DFT results

compound & symmetry & observed & theory & remark & result \\
\hline
Zr$_{2}$MoSn$_{2}$Se$_{10}$ & P3m1 & - & r²SCAN+rVV10 & - & density 5.806 g/cm³; mean distance to the nearest neighbour 2.671 Å; lattice constant a 3.735 Å; lattice constant c 30.91 Å; mean distance from the Mo site to its 6 nearest neighbours 2.612 Å \\
YLiO$_{2}$ & P6$_{3}$/mmc & YLiO2 (phase not stated): density 4.12 g/cm³ & DFT-HSE06 & - & density 3.558 g/cm³; mean distance to the nearest neighbour 1.898 Å; lattice constant a 3.464 Å; lattice constant c 11.48 Å; mean distance from the Li site to its 2 nearest neighbours 1.770 Å \\
fct PtFe & - & a = 2.722, c = 3.7 Å (diffraction); PtFe (tetraferroplatinum, P4/mmm): density 15.07 g/cm³ & DFT-PBEsol & not the ground state & density 15.53 g/cm³; mean distance to the nearest neighbour 2.649 Å; lattice constant a 2.705 Å; lattice constant c 3.666 Å; mean distance from the Fe site to its 12 nearest neighbours 2.668 Å \\
C$_{2}$H$_{4}$N$_{2}$NiO$_{4}$ & P2$_{1}$/c & - & rVV10 & not the ground state & density 2.325 g/cm³; mean distance to the nearest neighbour 1.230 Å; lattice constant a 7.755 Å; lattice constant b 11.01 Å; lattice constant c 6.615 Å; β of the conventional cell 115.2 ° \\
fcc Ar & Fm$\bar{3}$m & density 1656 kg/m³, or 1.656 g/cm³ (solid, solid at low temperature) & r²SCAN+D3(BJ) & - & density 1.786 g/cm³ \\
Mn$_{2}$PtCu$_{8}$ & C2/m & - & DFT-r2SCAN & not the ground state & density 9.804 g/cm³; mean distance to the nearest neighbour 2.554 Å; lattice constant a 13.18 Å; lattice constant b 3.719 Å; lattice constant c 5.852 Å; β of the conventional cell 106.2 ° \\
CoPtAs & F$\bar{4}$3m & - & DFT-r2SCAN & - & density 11.93 g/cm³; mean distance to the nearest neighbour 2.459 Å; lattice constant a 5.679 Å; mean distance from the Pt site to its 4 nearest neighbours 2.459 Å \\
AuCo$_{4}$NiSn$_{2}$ & Amm2 & - & DFT-PBEsol & - & density 11.37 g/cm³; mean distance to the nearest neighbour 2.550 Å; lattice constant a 4.253 Å; lattice constant b 5.519 Å; lattice constant c 9.069 Å; mean distance from the Co site to its 12 nearest neighbours 2.653 Å \\